anti-La2O3-type Mg₃Sb₂; DFT (PBE); shear modulus (Hill average) 16.54 GPa; Young's modulus (Hill average) 43.87 GPa; elastic constant C11 72.53 GPa; elastic constant C12 36.63 GPa; elastic constant C13 21.19 GPa; elastic constant C33 76.78 GPa; vs lab value: shear modulus 15.7 GPa (resonant ultrasound spectroscopy), Young's modulus 41 GPa (approximate value)